Simulation summary

- θ-aluminum(III) oxide (#12), strained +2.25% in shear between [001] and [010]: GGA-PBE (remark: without LO-TO splitting) highest-frequency Γ mode without LO–TO splitting 803 1/cm; vs experiment: unstrained Al2O3 (corundum, R-3c): highest zone-centre phonon = 751 cm⁻¹ (ceramic, Raman backscattering)
- aluminium antimonide, biaxial ε∥ = -1.5%, (110) plane: HSE06@PBE computed band-gap energy 1.56 eV; vs experiment: unstrained AlSb (F-43m): band gap = 1.62 eV (300 K)
- Cu2ZnSnO4 (#99): DFT-LDA average volume per atom 12.7 A^3/atom
- ordered Ga0.5Al0.5N (#160), under uniaxial strain of +1.5% in the [11-20] direction: GGA-PBEsol static εr 9.4
- MoCrO6 (#38): HSE computed band-gap energy 2.84 eV
- Nb3ZrCN3 (#6), under biaxial strain of +2.4% in the (001) plane, other dimensions fixed: GGA-PBE computed band-gap energy 0.00 eV
- YScAlN3 (#47): PET-MAD-S 1.6+D3(BJ) (machine-learned potential) formation energy -1.75 eV/atom
- arsenious sulfide, sheet: HSE06@PBE ionization potential 5.78 eV
- ordered Cd0.5Zn0.5O (#187): r²SCAN calculated density 6.367 g/cm³, average distance from each atom to its closest neighbor 2.137 Å, lattice constant a 3.702 Å, length of lattice vector c 4.610 Å, avg. NN distance at the Cd site (5 neighbors) 2.204 Å
- chromium diselenide (#227): GGA-PBE DOS near EF (about ±0.4 eV) 0.586 states/eV per atom, degree of spin polarisation around EF 64.34 %, largest local spin magnetic moment μ_spin 2.893 μB
- TiBrCl (#74): GGA-PBE formation energy -1.03 eV/atom
- rocksalt sodium bromide: PET-OMat-S+D3(BJ) (machine-learned potential) (remark: without LO-TO splitting) highest-frequency Γ mode without LO–TO splitting 147 1/cm; vs experiment: NaBr (Fm-3m): highest zone-centre phonon = 135 cm⁻¹ (film, far-infrared transmission)
- ordered Ga0.2Al0.8As (#160), under uniaxial strain of -1.2% in the [0001] direction: GFN1-xTB (tight binding) average volume per atom 22.0 A^3/atom
- MgMnF4 (#123): GGA-PBE electron effective mass m* 0.48 m₀
- TiIrSi2 (#11), under uniaxial strain of +1.5% in the [001] direction: GGA-PBEsol DOS near EF (about ±0.2 eV) 0.571 states/eV per atom, E(ε) − E(0) 1.421 meV atom⁻¹, longitudinal stress in uniaxial tension (+) or compression (−) 1.969 GPa
- Zn3S2Se (#21), under uniaxial strain of -1.2% in the [010] direction: PET-MAD-S 1.6+D3(BJ) (machine-learned potential) E(ε) − E(0) 0.831 meV atom⁻¹, longitudinal stress in uniaxial tension (+) or compression (−) -1.215 GPa
- Ti8CN3 (P2/m), +3% uniaxial strain along [010]: PET-MAD-S 1.6 (machine-learned potential) E(ε) − E(0) 11.16 meV atom⁻¹, longitudinal stress in uniaxial tension (+) or compression (−) 9.286 GPa
- MoPb2 (#181), under uniaxial strain of -2.25% in the [1-100] direction: GGA-PBEsol lattice constant a 5.351 Å, length of lattice vector c 7.593 Å, calculated density 13.30 g/cm³, average distance from each atom to its closest neighbor 2.959 Å, minimum first-shell coordination distance d_min of Pb 2.956 Å, maximum first-shell Pb–neighbour separation r_max 3.792 Å
- wurtzite aluminium arsenide, biaxial ε∥ = +1.5%, (0001) plane: PBE0 computed band-gap energy 2.96 eV; vs experiment: unstrained AlAs (F-43m): band gap = 2.17 eV (300 K, indirect)
- anatase TiO2 (I41/amd), -3% biaxial strain in the (110) plane: GGA-PBEsol lowest zone-center optical phonon frequency (negative if imaginary) 133.9 1/cm
- NiCuIn (#194): PET-OMat-S (machine-learned potential) average volume per atom 14.6 A^3/atom
- AuSbTe2 (#160), biaxial ε∥ = -0.5%, (0001) plane: GGA-PBE lattice constant a 4.211 Å, length of lattice vector c 21.67 Å, calculated density 8.591 g/cm³, average distance from each atom to its closest neighbor 2.907 Å, minimum first-shell coordination distance d_min of Te 2.814 Å, maximum first-shell Te–neighbour separation r_max 3.350 Å
- Co4GeSi3 (R3): PET-OMat-S (machine-learned potential) formation energy -0.49 eV/atom
- alpha-caesium tin iodide, under uniaxial strain of +2% in the [001] direction: r²SCAN average volume per atom 49.4 A^3/atom; vs experiment: unstrained CsSnI3 (Pnma): volume = 43.59 Å³/atom (300 K, diffraction)